First-principles data

With PBE+D3(BJ), we obtain for SbSBr (Pnma) (+0.75% equibiaxial strain in (001)) a V/N of 26 Å3/atom. As measured, unstrained SbSBr (Pnma) has a volume of 26.18 Å³/atom (diffraction).

Calculations on Be2Cd2HgSe5 (P3m1) with PET-MAD-S 1.6 (machine-learned potential) yield a lowest zone-centre optic mode frequency (negative when imaginary) of 13.30 1/cm.

With optB86b-vdW, we obtain for Pt2Ge (P63/mmc) an average DOS within approximately ±0.2 eV of the Fermi level of 0.530 states/eV per atom.

Calculations on La2CoNbS6 (P4/mmm) with GGA-PBEsol (remark: doubtful) yield a net magnetization of 0.1 μB per atom.

Calculations on CsMnI3 (P63/mmc) with r²SCAN yield a V/N of 41 Å3/atom. Experiment gives it a volume of 40.42 Å³/atom (diffraction).

With WC, we obtain for cubic SrTiO3 (Pm-3m) (on the lattice of CaTiO3) a calculated minimum direct band gap of 2.241 eV. As measured, unstrained SrTiO3 (perovskite, Pm-3m) has a smallest direct gap of 3.75 eV (ellipsometry).

Calculations on MnFeNi (I4mm) (under uniaxial strain of +0.75% in the [001] direction) with GGA-PBEsol (remark: not the ground state) yield a net magnetization of 1.3 μB per atom.

With HSE06@PBE, we obtain for Mo2S3Te (P3m1) a calculated minimum direct band gap of 1.322 eV.

With revTPSS, we obtain for V5CN4 (I4/m) (remark: doubtful: it includes the strain energy of another functional's geometry) an E_f of -0.9 eV per atom.

Calculations on NaMn2InSe4 (I-42m) with SevenNet-l3i5 (machine-learned potential) yield a B_0 of 37 GPa.

Calculations on MnPtNi2 (Pmm2) with GGA-PBEsol yield an E_f of -0.1 eV per atom.

With GGA-PBE, we obtain for InBP2 (R3m) (-1.2% biaxial strain in the (0001) plane) an average DOS within approximately ±0.2 eV of the Fermi level of 0.091 states/eV per atom, an energy difference ΔE with respect to the unstrained lattice of 2.809 meV per atom and an avg. in-plane stress (+ = tension) of -1.737 GPa.

With LDA, we obtain for trigonal Ge2Sb2Te5 (under +1.8% shear between [11-20] and [0001]) (remark: doubtful: the k-points may have missed a band edge, or a crossing of bands) a calculated energy gap of 0.2 eV. As measured, unstrained Ge2Sb2Te5 (hexagonal, P-3m1) has an optical gap of 0.5 eV.

Calculations on zinc-blende CdO with GGA-PBEsol (remark: without LO-TO splitting) yield an ω_max(Γ) of 336 1/cm. When CdO (rocksalt, Fm-3m) is measured, the highest zone-centre phonon is 262 cm⁻¹ (infrared measurements).

Calculations on TiW (Cmmm) (under uniaxial strain of +3.6% in the [001] direction) with EAM (force field) yield a lowest zone-centre optic mode frequency (negative when imaginary) of 77.11 1/cm.

With PET-MAD-S 1.6 (machine-learned potential), we obtain for Y3CF5 (P-62m) a single-crystal elastic constant C11 of 70.34 GPa, a single-crystal elastic constant C12 of 167.6 GPa, a single-crystal elastic constant C13 of -22.53 GPa, a single-crystal elastic constant C33 of 218.1 GPa and a single-crystal elastic constant C44 of 1.58 GPa.

Calculations on Fe2Ru3Ni3 (Pmmm) with PET-OMat-S (machine-learned potential) (remark: without LO-TO splitting) yield an ω_max(Γ) of 249 1/cm.

With GGA-PBEsol, we obtain for SnWO5 (Pmn21) (remark: doubtful: it includes the strain energy of another functional's geometry) an E_f of -1.8 eV per atom.

Calculations on hexagonal close-packed Nb with PET-OMat-S (machine-learned potential) (remark: without LO-TO splitting) yield an ω_max(Γ) of 237 1/cm.

Calculations on HfMoNb2N4 (Pmm2) with GGA-PBEsol yield a V/N of 10 Å3/atom.

Calculations on In2Ga4P5As (Cm) (uniaxial ε_[100] = -3.6%, ε_⊥ = 0) with GGA-PBEsol (remark: doubtful) yield an average electron effective mass of 0.28 mₑ.

With EAM (force field), we obtain for TaMoCo6 (P4/mmm) (remark: without LO-TO splitting) an ω_max(Γ) of 290 1/cm.

Calculations on WMoO6 (P4cc) with GGA-PBEsol yield a V/N of 13 Å3/atom.

Calculations on YCu2Er (Fm-3m) (in the YCu2In lattice) with SevenNet-l3i5 (machine-learned potential) yield a polycrystalline P-wave velocity of 4.285 km/s, a transverse sound velocity v_t of the polycrystalline aggregate of 1.905 km/s and an elastic-constant Debye temperature T_D of 242.6 K.